Lattice constant a: theory against experiment

Li2SrGeS4 (I-42m)
- expt.: 6.542 Å (tetragonal)
- calculated, DFT-LDA: 6.453 Å
- calculated, HSE06 hybrid DFT: 6.542 Å
- calculated, DFT (PBEsol): 6.524 Å

EuCu2Si2 (I4/mmm)
- expt.: 4.055 Å (ThCr2Si2 type, powder, 300 K, X-ray diffraction)
- calculated, DFT (PBEsol): 4.024 Å

Nb4Co2C (Fd-3m)
- expt.: 11.63 Å (eta (filled Ti2Ni type))
- calculated, DFT (PBE): 11.71 Å

LiMn2O4 (Fd-3m)
- expt.: 8.25 Å (spinel)
- calculated, DFT (PBEsol): 8.054 Å

zircon-type TbPO4
- expt.: 6.941 Å (zircon)
- expt.: 6.94 Å (tetragonal)
- expt.: 6.932 Å (xenotime, single crystal, single-crystal X-ray diffraction)
- expt.: 6.931 Å (diffraction)
- calculated, r2SCAN meta-GGA: 6.923 Å
- calculated, HSE06 hybrid DFT: 6.943 Å
- calculated, DFT (PBEsol): 6.917 Å

SmS (Fm-3m)
- expt.: 5.97 Å
- expt.: 5.967 Å (rock salt (NaCl type), black phase, 300 K, x-ray diffraction)
- calculated, DFT (PBEsol): 5.688 Å

Er2Mn2O7 (Fd-3m)
- expt.: 9.875 Å
- expt.: 9.869 Å (powder)
- calculated, PBE+U: 9.967 Å

vacancy-ordered double perovskite Rb2SnBr6 (Fm-3m)
- expt.: 10.58 Å (K2PtCl6 type)
- calculated, DFT (PBE): 11 Å
- calculated, DFT-LDA: 10.33 Å
- calculated, DFT (PBEsol): 10.63 Å

NaCuSe (P4/nmm)
- expt.: 4.1 Å (diffraction)
- calculated, DFT (PBE): 4.106 Å
- calculated, DFT (PBEsol): 4.027 Å
- calculated, r2SCAN meta-GGA: 4.049 Å

UNi2Si2 (I4/mmm)
- expt.: 3.958 Å (ThCr2Si2 type)
- expt.: 3.97 Å (diffraction)
- expt.: 3.97 Å
- calculated, DFT (PBEsol): 3.898 Å

UCuPO (P4/nmm)
- expt.: 3.782 Å (153 K, diffraction)
- expt.: 3.793 Å
- calculated, DFT (PBEsol): 3.7 Å

Lu2Si2O7 (P43212)
- expt.: 6.562 Å (293 K, diffraction)
- calculated, r2SCAN meta-GGA: 6.556 Å

NdMn2Si2 (I4/mmm)
- expt.: 4.003 Å (diffraction)
- expt.: 4.008 Å (X-ray diffraction)
- expt.: 3.998 Å (diffraction)
- calculated, DFT (PBEsol): 3.873 Å

1H-CaAlSi (P-6m2)
- expt.: 4.196 Å (hexagonal 1H, flat AlSi planes, single crystal, synchrotron x-ray and neutron diffraction)
- calculated, DFT (PBEsol): 4.19 Å
- calculated, DFT (PBE): 4.211 Å
- calculated, r2SCAN meta-GGA: 4.189 Å

KNa2BN2 (I4/mmm)
- expt.: 4.236 Å (X-ray powder diffraction)
- calculated, DFT-LDA: 4.102 Å
- calculated, HSE06 hybrid DFT: 4.215 Å
- calculated, r2SCAN meta-GGA: 4.202 Å

La7Rh3 (P63mc)
- expt.: 10.203 Å (polycrystal, 295 K, powder X-ray diffraction)
- expt.: 10.145 Å (D10_2 type, X-ray diffraction)
- calculated, DFT (PBE): 10.18 Å
- calculated, r2SCAN meta-GGA: 10.09 Å